r²SCAN+SOC predicts that trigonal RbScSnBr₆ (P312, #149) has a volume of 39 Å³ per atom.

r²SCAN predicts that CuAu-ordered CuInS2 (P-4m2) has a bulk modulus of 74 GPa. Experiment gives CuInS2 (I-42d) a bulk modulus of 75 GPa.

PBEsol gives cubic ZrRuAl₂ (F4̄3m, #216) a calculated band gap of 0.3 eV.

r²SCAN predicts that HCl (P63mc) has a volume of 21 Å³ per atom. When HCl (Cmc21) is measured, the volume is 19.77 Å³/atom (diffraction).

GFN1-xTB (tight binding) gives orthorhombic ordered Sn₀.₃₇₅Si₀.₁₂₅Ge₀.₅ (Amm2, #38) (-0.5% equibiaxial strain in (100)) a lowest optical phonon at the zone centre (negative if imaginary) of 31.79 cm⁻¹.

PBEsol predicts that Ti3MoAl2C2 (P3m1) has a lowest optical phonon at the zone centre (negative if imaginary) of 94.46 cm⁻¹.

PBEsol predicts that tetragonal MoNb₆Pd (I4/mmm, #139) has a bulk modulus of 203 GPa.

PET-OMAD-S (machine-learned potential) gives orthorhombic Zr₄RuCu (Cmmm, #65) (+0.5% equibiaxial strain in (100)) (remark: without LO-TO splitting) a highest zone-center phonon of 218 cm⁻¹.

HSE06 predicts that trigonal CsCdBiCl₆ (P312, #149) has a calculated smallest direct gap of 5.099 eV, a shear modulus (Hill average) of 4.81 GPa, a Young's modulus (Hill average) of 12.84 GPa, an elastic constant C11 of 25.82 GPa, an elastic constant C12 of 14.84 GPa and an elastic constant C13 of 8.77 GPa.

r²SCAN predicts that orthorhombic AgAuCuVTe₄ (P222, #16) has a volume of 29 Å³ per atom.

r²SCAN+rVV10 gives tetragonal PtNi₂Pb (I4̄m2, #119) (keeping the PtNi₂Ga lattice) a density of states within about 0.2 eV of the Fermi level of 0.449 states/eV per atom, a mean Fermi velocity of 5.602 10⁵ m/s and a largest spin moment on one atom of 0.000 μB.

PBEsol gives trigonal TiNbAu (P3̄m1, #164) a phonon-limited resistivity at 300 K of 73 μΩ cm.